DFT results

| Formula | Space group | System | Theory | Result | expt. |
|---|---|---|---|---|---|
| BaPdF4 | I4/mcm | -1.5% biaxial strain in the (110) plane | PBE | energy relative to the unstrained structure 2.714 meV/atom; mean in-plane stress σ∥ (positive = tensile) -1.336 GPa | - |
| orthorhombic TiV2NbO8 | Cmm2 | [001], [100] shear strain component = +3% | PBE | net magnetization 0.25 Bohr magnetons per atom | - |
| monoclinic ordered In0.5Ga0.25Al0.25N | Cm | - | HSE06 | computed minimum vertical band gap 1.835 eV | - |
| Laves phase RbBi2 | - | - | LDA | atomic volume 35.3 A^3/atom | - |
| AgCrP2Se6 | - | atomically thin sheet, +3.6% in-plane uniaxial strain perpendicular to the shortest lattice vector | LDA | net magnetization 0.30 Bohr magnetons per atom | - |
| ScAlN2 | P3m1 | on the lattice of GaAlN2 | HSE06 | computed minimum vertical band gap 4.110 eV | - |
| tetragonal Rb2HgF4 | I4/mmm | at 2 GPa | r²SCAN | unit-cell parameter a 4.510 Å; calculated density 5.363 g/cc; average distance from each atom to its closest neighbor 2.363 Å; (V − V0)/V0 -4.388 % | Rb2HgF4 (I4/mmm) at ambient pressure: a = 4.556 Å (single crystal, single-crystal diffraction) |
| hexagonal MoRu3 | P-6m2 | +3% uniaxial strain parallel to [11-20] | PET-OMat-S (machine-learned potential) | atomic volume 14.4 A^3/atom | - |